Simulation summary

compound, symmetry, case, lab value, method, remark, result
GaB4As5, Imm2, "(100) surface, 6.9 Å film", -, PBEsol, -, electron affinity 4.69 eV
tetragonal Fr2H4Pt, I4/mmm, "neutral platinum vacancy (V_Pt), cell size N_atoms = 28", -, DD-RSH-CAM, doubtful, calculated widest gap near the Fermi level 2.911 eV
Ga4As3Sb, Pmm2, "neutral As vacancy (site 1 of 2), 32-atom cell, from the pure elements", -, r2SCAN+D4, doubtful: it includes the strain energy of another functional's geometry, formation energy 3.80 eV
tetragonal HfMg3Zr12, P4/mmm, "neutral magnesium antisite on the zirconium site (Mg_Zr) (site 5 of 5), 32-atom supercell, elemental reference states", -, HSE06, doubtful: it includes the strain energy of another functional's geometry, formation energy 0.37 eV
(100)-oriented triclinic Mo2Ta3W2 surface, P-1, 8.1-Å-thick slab, -, EAM (force field), -, surface energy 2.70 J/m2
rhombohedral BS18Zn17, R3m, -, -, HSE06, doubtful, largest spin moment on one atom 0.031 μB
orthorhombic Sc3Te4, Pbam, "iodine atom occupying a tellurium lattice site (I_Te) (4-fold site), 1-in-16 replacement", -, r2SCAN, -, lattice constant a 6.793 Å; lattice constant b 14.39 Å; lattice constant c 4.157 Å; mean distance from the doped site to its 4 nearest neighbours 3.045 Å; change in volume per atom -0.080 %
USeO5, P21/m, "sheet, 1 layer", -, rVV10, -, hole mass (harmonic mean over directions) 2.911 m_e
(001)-oriented monoclinic FeGaPt3 surface, C2/c, 8.7-Å-thick slab, -, PBEsol, -, density of states within about 0.2 eV of the Fermi level 0.654 states/eV per atom; spin polarisation near the Fermi level -29.94 %; largest spin moment on one atom 3.193 μB
tetragonal O4SnSr2, P4_2/ncm, "iridium atom occupying a tin lattice site (Ir_Sn), 1-in-4 replacement", "undoped O4SnSr2 (Cmce): optical gap = 4.6 eV (roughly, at an unstated temperature, by optical absorption)", HSE06, -, calculated widest gap near the Fermi level 1.621 eV; calculated gap between filled and empty levels 1.621 eV; net spin moment of the cell 1 μB; largest spin moment on one atom 0.575 μB
monoclinic AlGa3S6, Cm, -, -, SevenNet-0 (machine-learned potential), -, formation energy -0.76 eV/atom
CuC4N2H4Cl2, C2/m, "sheet, 3 layers", -, LDA, -, magnetic moment 0.08 μB/atom